{"compound": "monoclinic Ba₂BiTaO₆", "method": "CAM-B3LYP", "theoretical band gap E_g [eV]": 6.45, "expt.": "Ba2BiTaO6 (R-3): band gap = 3.2 eV (film, 40 nm, optical absorption)"}
{"compound": "cubic Cu (copper)", "space_group": "Im3̄m, no. 229", "method": "PET-MAD-S 1.6 (machine-learned potential)", "E − E_fcc [meV atom⁻¹]": 35.24}